Simulation summary

r²SCAN run on Fe₆Be₂H [No. 225] finished: ρ_calc = 6.62 g/cm^3, energy relative to competing phases = 43 meV atom⁻¹, cohesive energy = 4.25 eV atom⁻¹, density of states at the Fermi level = 0.30 per eV per atom
r²SCAN with hybrid band edges run on GaN with an amorphous Al₂Zn₂O₅ overlayer (remark: a learned potential made the glass; this method failed a lab check: barrier for electrons) finished: CBM of Al₂Zn₂O₅ relative to GaN = 0.974 eV
r²SCAN+rVV10 with HSE06 band edges run on cubic ZnS(110)/cubic MgSe(100) heterojunction, fit 2 finished: VBM of ZnS relative to MgSe = -0.456 eV, CBM of ZnS relative to MgSe = 0.411 eV
r²SCAN run on SiGe(001)/SrSi interface finished: specific interfacial energy = 0.173 J m⁻²
r²SCAN+rVV10 with HSE06 band edges run on cubic AlAs(100)/cubic CaS(100) heterojunction finished: VBM of AlAs relative to CaS = 1.68 eV, CBM of AlAs relative to CaS = 0.263 eV
r²SCAN+rVV10 with HSE06 band edges run on tetragonal LaOBr(001)/monoclinic TiS₃(001) heterojunction, fit 2 finished: VBM of LaOBr relative to TiS₃ = -1.78 eV, CBM of LaOBr relative to TiS₃ = 2.15 eV
r²SCAN+rVV10 run on rutile-type RuO₂(110)/cubic NbO(110), fit 2 finished: work per unit area to separate the interface into two free surfaces = 3.52 J m⁻², shortest film–substrate distance = 1.90 Å, ΔΦ (RuO₂ relative to NbO) = 3.21 eV
r²SCAN+rVV10 run on B1 KF(100)/monoclinic HfZrO₄(001) [ferroelectric hafnia (100)] finished: work per unit area to separate the interface into two free surfaces = 0.887 J m⁻², shortest film–substrate distance = 2.17 Å, interfacial dipole shift = -3.12 eV
r²SCAN run on AlSb(110)/Mo interface finished: specific interfacial energy = 1.16 J m⁻²
r²SCAN+rVV10 with HSE06 band edges run on cubic GaP(110)/ilmenite-type CaSnO₃(011̄2) heterojunction finished: VBM of GaP relative to CaSnO₃ = 2.99 eV, CBM of GaP relative to CaSnO₃ = 0.404 eV
r²SCAN+rVV10 run on cubic NaF(100)/tetragonal Sr₂TiO₄(001) finished: work per unit area to separate the interface into two free surfaces = 0.491 J m⁻², shortest film–substrate distance = 2.39 Å, interfacial dipole shift = -0.260 eV
r²SCAN+rVV10 with HSE06 band edges run on cubic Si(111)/SiO₂(101) (I4̄2d) heterojunction finished: VBM of Si relative to SiO₂ = 4.22 eV, CBM of Si relative to SiO₂ = -2.49 eV; vs expt.: the interface of SiO2 with Si: valence band offset 4.5 eV (Si's edge is the higher, thermally grown amorphous SiO2 on crystalline Si), conduction band offset 3.1 eV (SiO2's edge is the higher)
r²SCAN+rVV10 with HSE06 band edges run on MAX-phase Zr₂InN(0001)/cubic perovskite KTaO₃(110) interface, fit 2 (remark: this method failed a lab check: a barrier's change between two metals on one substrate) finished: electron Schottky barrier = -0.213 eV, hole Schottky barrier = 3.64 eV
r²SCAN+rVV10 with HSE06 band edges run on Ta₂O₅(111)–W(110) interface finished: electron Schottky barrier = 1.09 eV; vs expt.: W on Ta2O5 (amorphous): Schottky barrier for electrons 0.88 eV (film, effective barrier, top interface, sputtered W on Ta2O5, I-V temperature dependence)
GGA-PBEsol run on LaErIr₂(001) surface [No. 123] finished: surface energy = 1.3 J m⁻²
r²SCAN+rVV10 run on NaCl-type LiI(110)/orthorhombic MgB₄(101), fit 3 finished: work per unit area to separate the interface into two free surfaces = 0.843 J m⁻², shortest film–substrate distance = 2.29 Å, interfacial dipole shift = 1.19 eV
r²SCAN+rVV10 run on P6/mmm TiB2(0001) on Fm-3m Au(111), fit 2 finished: work per unit area to separate the interface into two free surfaces = 4.28 J m⁻², shortest film–substrate distance = 2.59 Å, ΔΦ (TiB₂ relative to Au) = -0.356 eV
r²SCAN+rVV10 run on C2/m Ga2O3(100) on P63/mmc BN(0001) finished: work per unit area to separate the interface into two free surfaces = 0.379 J m⁻², shortest film–substrate distance = 3.03 Å, interfacial dipole shift = 0.132 eV
r²SCAN run on Ta₂C [No. 227], spin-unpolarized finished: mean atomic volume = 14 Å³ per atom; vs expt.: Ta2C (P-3m1): volume 13.77 Å³/atom (293 K, diffraction)
r²SCAN+rVV10 with HSE06 band edges run on rhombohedral LiTaO₃(112̄0)/tetragonal MnO₂(100) heterojunction finished: VBM of LiTaO₃ relative to MnO₂ = -1.15 eV, CBM of LiTaO₃ relative to MnO₂ = 2.31 eV
r²SCAN+rVV10 run on P4/nmm CaHCl(001) on I4/mmm Bi2O2Se(101) finished: work per unit area to separate the interface into two free surfaces = 0.220 J m⁻², shortest film–substrate distance = 3.36 Å, interfacial dipole shift = 0.0563 eV
r²SCAN run on V₂MnFe [No. 225], spin-unpolarized finished: elastic shear modulus = 114 GPa, Young modulus = 299 GPa
r²SCAN+rVV10 run on tetragonal ZrH₂(101)/cubic CdF₂(110), fit 3 finished: shortest film–substrate distance = 2.06 Å, interfacial dipole shift = -0.169 eV
r²SCAN+rVV10 with HSE06 band edges run on cubic SrF₂(110)/tetragonal AlInP₂(100) [zincblende (110)] heterojunction finished: VBM of SrF₂ relative to AlInP₂ = -5.92 eV, CBM of SrF₂ relative to AlInP₂ = 0.961 eV
r²SCAN+rVV10 run on Fm-3m KCl(100) on I4/mcm SrS2(112), fit 2 finished: work per unit area to separate the interface into two free surfaces = 0.413 J m⁻², shortest film–substrate distance = 2.95 Å, interfacial dipole shift = -0.628 eV
r²SCAN+rVV10 with HSE06 band edges run on cubic ThO₂(110)/cubic SrTiO₃(110) heterojunction finished: VBM of ThO₂ relative to SrTiO₃ = 0.644 eV, CBM of ThO₂ relative to SrTiO₃ = 3.34 eV
r²SCAN run on PtSi/amorphous HfSiO₄ interface (remark: a learned potential made the glass; this method failed a lab check: effective work function on HfO₂) finished: eWF = 4.61 eV
r²SCAN+rVV10 with HSE06 band edges run on TiO₂(101) (I4₁/amd)/cubic Si(111) heterojunction, fit 2 finished: VBM of TiO₂ relative to Si = -2.80 eV, CBM of TiO₂ relative to Si = -0.321 eV; vs expt.: the interface of Si with TiO2 (amorphous): conduction band offset 0.1 eV (TiO2's edge is the higher, film); the interface of Si with TiO2 (anatase): valence band offset 1 eV (Si's edge is the higher, film, amorphous interfacial layer present, temperature-dependent leakage current)
r²SCAN+rVV10 run on hexagonal close-packed Os(101̄0)/orthorhombic BiTi₈O₇(010) finished: work per unit area to separate the interface into two free surfaces = 3.81 J m⁻², shortest film–substrate distance = 2.49 Å, ΔΦ (Os relative to BiTi₈O₇) = 1.99 eV
r²SCAN+rVV10 run on antifluorite K₂Te(110)/cubic PbTiO₃(110) finished: shortest film–substrate distance = 2.56 Å, interfacial dipole shift = -1.12 eV
r²SCAN+rVV10 run on trirutile MgSb₂O₆(100)/cubic GaN(110) finished: work per unit area to separate the interface into two free surfaces = 3.63 J m⁻², shortest film–substrate distance = 1.84 Å, interfacial dipole shift = 1.63 eV
r²SCAN+rVV10 run on hexagonal Ru(0001)/t-HfO₂(101) finished: shortest film–substrate distance = 2.12 Å, interfacial dipole shift = 0.588 eV